Computed values

Calculations on SnPtS (space group Pca2<sub>1</sub>) with PBEsol yield a shear modulus (VRH average) of 66.94 GPa, a Young's modulus (Voigt–Reuss–Hill average) of 172.1 GPa, an isotropic Poisson ratio (VRH) of 0.285, an isotropic aggregate V<sub>P</sub> of 4.706 km/s and a polycrystalline transverse sound velocity of 2.579 km/s.
Calculations on ZrTiCo2Cu2In2 (space group P-4m2) with HSE06 yield an atomic volume of 15.0 Å^3/atom.
Calculations on CsNaCdS2 (space group I-4m2) with PBEsol0 yield a computed bandgap energy of 3.37 eV.
Calculations on Ru<sub>3</sub>WO<sub>8</sub> (space group Immm) with PBEsol+DMFT yield a computed bandgap energy of 0.00 eV.
With r2SCAN, we obtain for Mg<sub>2</sub>SrAsP (space group P3m1) (1 + 1 superlattice) an atomic volume of 24.1 Å^3/atom.
Calculations on SC16 gallium(III) arsenide with r2SCAN (remark: without LO-TO splitting) yield a highest phonon wavenumber at q = 0 (without LO–TO splitting) of 254 cm-1. As measured, GaAs (F-43m) has a highest zone-centre phonon of 269.1 cm⁻¹ (polycrystal, 295 K, micro-Raman).
With SCAN+rVV10, we obtain for corundum-type titanium sesquioxide a computed bandgap energy of 0.00 eV. Measurements on Ti2O3 (R-3c) find a band gap of 0.1 eV (corundum, earlier experiment).
Calculations on AuAg4 (space group I4/m) with HSE06 yield an atomic volume of 17.7 Å^3/atom.
Calculations on ZnSi (space group Pnma) with r2SCAN+SOC yield an atomic volume of 16.7 Å^3/atom.
With MS0, we obtain for Fr<sub>2</sub>GeCl<sub>4</sub> (space group I4/mmm) an atomic volume of 35.4 Å^3/atom.
With optPBE-vdW, we obtain for Zn<sub>2</sub>MgSe<sub>3</sub> (space group I-4m2) an average electron effective mass of 0.12 m0.
Calculations on Al<sub>2</sub>GaInN<sub>4</sub> (space group P-42m) (+2.4% biaxial strain in the (110) plane, other dimensions held) with GLLB-SC yield a computed bandgap energy of 2.80 eV.
With PBEsol, we obtain for Nb<sub>2</sub>TaC<sub>2</sub> (space group R-3m) a ρ(300 K) of 15.8 μΩ-cm.
With AM05, we obtain for MgBa<sub>2</sub>SeO<sub>6</sub> (space group Fm-3m) an average electron effective mass of 0.29 m0.
Calculations on Hg<sub>4</sub>BeS<sub>4</sub>Se (space group R3m) with MACE-MPA-0 (machine-learned potential) yield a heat of formation of -0.22 eV per atom.
With HSE06, we obtain for CuK<sub>2</sub>Cl (space group Cmcm) a heat of formation of -0.86 eV per atom.